Calculated properties

DFT (PBEsol) gives MgPbS2 (space group P-4m2) a volume per atom of 28.1 Å³ per atom.

DFT (r2SCAN) gives TaRuIrCo (space group Pmmm) (at 7.5 GPa) a volume per atom of 13.5 Å³ per atom.

DFT (PBEsol) gives BaPbTi2O6 (space group Pmm2) (-1.6% biaxial strain in the (010) plane) a longest center-to-vertex distance in the Pb coordination polyhedron of 2.781 Å and a lattice strain Δd/d<sub>0</sub> of the (010) planes of 1.107 %.

AM05 predicts that PdS2 (space group Pa-3) (on the lattice of PdSe2) has a DOS within ~0.4 eV of E<sub>F</sub> of 0.621 states/eV per atom.

DFT (r2SCAN) predicts that RuNi (space group P4/mmm) has a volume per atom of 12.1 Å³ per atom.

Experimentally, Al2Cu (θ, I4/mcm) has a density of 4.36 g/cm³. DFT (r2SCAN) predicts that fluorite-type Al2Cu (space group Fm-3m) has an a of 5.732 Å, a density ρ of 4.145 g/cm³, a mean nearest-neighbour distance of 2.482 Å, a minimum distance from Al to its nearest neighbors of 2.482 Å and a longest center-to-vertex distance in the Al coordination polyhedron of 2.482 Å.

vdW-DF-C09 predicts that Ti<sub>3</sub>Nb<sub>2</sub>Al<sub>3</sub> (space group P6<sub>3</sub>/mcm) has a calculated E<sub>g</sub> of 0.00 eV.

rev-vdW-DF2 gives PdAuSn<sub>6</sub>Bi<sub>2</sub> (space group P2) ((100) in-plane biaxial strain of +2.4%, no out-of-plane cell relaxation) (remark: doubtful) a DOS within ~0.2 eV of E<sub>F</sub> of 0.398 states/eV per atom.

DFT (PBEsol) predicts that PbSi<sub>5</sub>N<sub>8</sub> (space group Pm) has a volume per atom of 11.4 Å³ per atom.

DFT (PBE) predicts that MnP-type PdSi (space group Pnma) (+1.5% biaxial strain in the (001) plane) has a DOS within ~0.2 eV of E<sub>F</sub> of 0.246 states/eV per atom, an elastic strain energy of 4.329 meV atom⁻¹ and an average in-plane normal stress (+ tensile, − compressive) of 2.976 GPa.

PBEsol0 gives ordered Si<sub>0.5</sub>Ge<sub>0.5</sub> (space group P3m1) a calculated lowest direct bandgap of 2.129 eV.

LAK predicts that PbGe<sub>5</sub> (space group P2<sub>1</sub>) (remark: doubtful: the gap is so narrow that the bands may be crossed or inverted) has a calculated lowest direct bandgap of 0.930 eV.

DFT (PBE) predicts that ordered W<sub>0.5</sub>Mo<sub>0.5</sub>O<sub>3</sub> (space group Amm2) ((001) in-plane biaxial strain of -2%) has an elastic strain energy of 9.536 meV atom⁻¹ and an average in-plane normal stress (+ tensile, − compressive) of -5.261 GPa.

SevenNet-0 (machine-learned potential) gives kesterite-type Cu<sub>2</sub>HgSnS<sub>4</sub> a ΔE<sub>f</sub> of -0.30 eV per atom.

DFT (r2SCAN) gives tin(IV) sulfide (space group I-42d) (remark: doubtful: it includes the strain energy of another functional's geometry) a relative total energy (P63mc phase taken as zero) of 78.60 meV atom⁻¹.

DFT (PBE) gives CdI2-type palladium ditelluride (remark: without LO-TO splitting) a highest-frequency Γ mode without LO–TO splitting of 175 1/cm.

DFT (PBE) predicts that SrTiO3 (space group P4mm) (+1.6% biaxial strain in the (001) plane, other dimensions held) (remark: doubtful: it includes the strain energy of another functional's geometry) has an elastic strain energy of -6.346 meV atom⁻¹.

DFT (PBEsol) predicts that TaNbCN (space group R3m) ((10-10) in-plane biaxial strain of +1%) has a DOS within ~0.2 eV of E<sub>F</sub> of 0.298 states/eV per atom, a mean carrier speed at the Fermi energy of 7.778 10⁵ m/s, an elastic strain energy of 4.050 meV atom⁻¹ and an average in-plane normal stress (+ tensile, − compressive) of 5.994 GPa.

When AgAlO2 (P63/mmc) is measured, the volume is 11.09 Å³/atom (diffraction). CHGNet 0.3.0 (machine-learned potential) predicts that 2H delafossite silver aluminum oxide has a volume per atom of 11.4 Å³ per atom.

Experimentally, unstrained TaP (non-centrosymmetric body-centred tetragonal (NbAs type), I41md) has a highest zone-centre phonon of 410.9 cm⁻¹ (single crystal, 300 K, polarized micro-Raman). PET-OMAD-S (machine-learned potential) predicts that tantalum monophosphide (space group I4<sub>1</sub>md) (-0.8% axial strain in the [100] direction) (remark: without LO-TO splitting) has a highest-frequency Γ mode without LO–TO splitting of 395 1/cm.

PBE+D3(BJ) predicts that ordered GaTe<sub>0.5</sub>Se<sub>0.5</sub> (space group R3m) has a ΔE<sub>f</sub> of -0.41 eV per atom.

CHGNet 0.3.0 (machine-learned potential) predicts that Ru<sub>11</sub>Mo (space group Pmm2) (+1% axial strain in the [100] direction) has a volume per atom of 14.1 Å³ per atom.

As measured, MoS2 (P63/mmc) has a C44 of 18.1 GPa (extrapolated to the bulk, at room temperature, by Raman spectroscopy of interlayer modes, on thin flakes of 2 to 13 layers). As measured, MoS2 (P63/mmc) at ambient pressure has a C33 of 52 GPa. rev-vdW-DF2 gives 2H-molybdenum(IV) sulfide (space group P6<sub>3</sub>/mmc) (at 1 gigapascals) an elastic stiffness constant C<sub>33</sub> of 70.53 GPa and an elastic stiffness constant C<sub>44</sub> of 21.47 GPa.

HSE06@PBE predicts that cesium hexaiodostannate(IV) double perovskite has a calculated E<sub>g</sub> of 0.96 eV.

DFT (LDA) gives open-framework elemental silicon (Si24) (space group Cmcm) ((001) in-plane biaxial strain of -2.25%) a lowest ω<sub>opt</sub>(Γ) (< 0 if imaginary) of 14.87 1/cm.

In experiments on Ba0.5Sr0.5TiO3 (alloy, Pm-3m), the band gap is 3.46 eV (film, optical absorption edge). r2SCANh predicts that ordered Ba<sub>0.5</sub>Sr<sub>0.5</sub>TiO<sub>3</sub> (space group I4mm) has a calculated E<sub>g</sub> of 3.08 eV.

Experiment gives PbTiO3 (P4mm) a volume of 12.63 Å³/atom (diffraction). SCAN predicts that cubic PbTiO3 (space group Pm-3m) (started as Pmmm) has a volume per atom of 12.1 Å³ per atom.

PET-MAD-S 1.6 (machine-learned potential) gives HgZnSe2 (space group P63mc) a compression modulus of 52 GPa.

PET-OMAD-S (machine-learned potential) predicts that HfO2 (space group P42/nmc) (+1.5% shear strain between [100] and [001]) has an elastic strain energy of 0.209 meV atom⁻¹ and a shear component of the stress tensor of 0.408 GPa.

AM05 gives ordered Hf<sub>0.5</sub>Zr<sub>0.5</sub>N (space group P-6m2) (+0.5% axial strain in the [1-100] direction) (remark: doubtful) a mean carrier speed at the Fermi energy of 4.654 10⁵ m/s.

DFT (PBEsol) gives NaCr2O4 (space group Imma) (remark: not the ground state; doubtful: the average over energy may be far from the value at the Fermi level itself, and can even change the other way) a DOS within ~0.4 eV of E<sub>F</sub> of 0.583 states/eV per atom.

In the lab, PbZrO3 (Pbam) shows a volume of 14.25 Å³/atom (300 K, diffraction). DFT (r2SCAN) gives cubic lead zirconium oxide (space group Pm-3m) a volume per atom of 14.3 Å³ per atom.